DFT results

rhombohedral Mg$_3$NbSbO$_8$ [R3m, #160] | HSE | average volume per atom: 12 Å^3/atom
orthorhombic Fe$_3$PtPd$_2$ [Cmmm, #65] | GGA-PBEsol | average volume per atom: 13 Å^3/atom
orthorhombic MgSn$_2$S$_2$Se [Immm, #71] | SevenNet-l3i5 (machine-learned potential) | average volume per atom: 24 Å^3/atom
cubic Ba$_4$Zr$_3$PbO$_{12}$ [Im-3m, #229], uniaxially strained by +0.8% along [111] | r²SCAN | average volume per atom: 15 Å^3/atom
tetragonal InAlP$_2$ [P-4m2, #115], under 0.5 GPa pressure | SevenNet-0 (machine-learned potential) | average volume per atom: 23 Å^3/atom
tetragonal LaZn$_2$Sb [P4/mmm, #123] | r²SCAN | average volume per atom: 24 Å^3/atom
hexagonal WC, uniaxially strained by +1.6% along [0001] | optPBE-vdW | average volume per atom: 11 Å^3/atom; vs lab value: unstrained WC (P-6m2): volume 10.38 Å³/atom (diffraction)
trigonal VSnS$_2$Se$_2$ [P-3m1, #164] | r2SCAN+rVV10 | average volume per atom: 22 Å^3/atom
tetragonal CaMg$_2$H$_6$ [P4/mmm, #123] | AM05+SOC | average volume per atom: 12 Å^3/atom
Au2Si [Fm-3m] | GGA-PBEsol | average volume per atom: 18 Å^3/atom
monoclinic GaAlTe$_2$Se [Cc, #9] | GGA-PBEsol | average volume per atom: 29 Å^3/atom
orthorhombic Ta$_5$Cu [Cmmm, #65] | r2SCAN+SOC | average volume per atom: 17 Å^3/atom
ScRhGe [P-62m] | r2SCAN+rVV10 | average volume per atom: 16 Å^3/atom
Mn2IrIn [F-43m] | GGA-PBEsol (remark: not the ground state) | average volume per atom: 15 Å^3/atom
rhombohedral Ni$_3$Cu [R-3m, #166] | GGA-PBEsol (remark: doubtful: it relaxed to a cell whose proportions differ from the given one's by over 8%) | average volume per atom: 11 Å^3/atom
monoclinic CaMnS$_2$O$_8$ [C2/m, #12] | LDA+U | average volume per atom: 12 Å^3/atom
C49 HfSi2 [Cmcm], at 16 GPa | MACE-MPA-0 (machine-learned potential) | average volume per atom: 15 Å^3/atom; vs lab value: HfSi2 (Cmcm) at ambient pressure: volume 16.23 Å³/atom (diffraction)
BaMg3Se4 [P63/mmc] | r²SCAN | average volume per atom: 24 Å^3/atom
tetragonal Cs$_2$Sr$_2$PBi [P4mm, #99], +1.5% equibiaxial strain in (100) | r²SCAN | average volume per atom: 46 Å^3/atom
monoclinic Hf$_2$SnSe$_4$Te$_2$ [C2/m, #12] | optB88-vdW | average volume per atom: 29 Å^3/atom
hexagonal RbY$_2$TlS$_4$ [P-6m2, #187] | r²SCAN | average volume per atom: 27 Å^3/atom
orthorhombic SbO$_2$At [Cmcm, #63] | optB88-vdW (remark: doubtful: it relaxed to a cell whose proportions differ from the given one's by over 8%) | average volume per atom: 24 Å^3/atom
cubic CdO [Pm-3n, #223] | DFT-LDA | average volume per atom: 19 Å^3/atom; vs lab value: CdO (Fm-3m): volume 12.95 Å³/atom (diffraction)
rhombohedral BaSrICl$_3$ [R3m, #160] | SevenNet-l3i5 (machine-learned potential) | average volume per atom: 37 Å^3/atom
monoclinic Mg$_3$Hf$_5$Zr [Cm, #8] | r²SCAN | average volume per atom: 23 Å^3/atom
tetragonal LaRhP [I4$_1$md, #109] | HSE | average volume per atom: 20 Å^3/atom
Fr2Ga2Bi2O [C2/m] | TM | average volume per atom: 32 Å^3/atom
SrLaCo2N2 [P-4m2] | GGA-PBEsol | average volume per atom: 16 Å^3/atom
tetragonal Au$_3$Zn [I4/mmm, #139] | r²SCAN | average volume per atom: 17 Å^3/atom; vs lab value: Au3Zn (Cmce): volume 16.26 Å³/atom (diffraction)
cubic BaAsO$_3$ [Fm-3m, #225] | GGA-PBEsol | average volume per atom: 13 Å^3/atom
Sc3Y2GaN6 [P3m1] | PET-MAD-S 1.6 (machine-learned potential) | average volume per atom: 14 Å^3/atom
HfZrCo2Zn [C2] | r²SCAN | average volume per atom: 15 Å^3/atom